revTPSS run on RbFeMo2O8 (P-3m1) finished: unit cell dimension a = 5.737 Å, cell parameter along the c axis = 7.659 Å [experimental value: a = 5.69, c = 7.48 Å]
HSEsol run on titanium(II) bromide (#164) finished: unit cell dimension a = 3.806 Å, cell parameter along the c axis = 6.578 Å [experimental value: a = 3.629, c = 6.492 Å (CdI2 type)]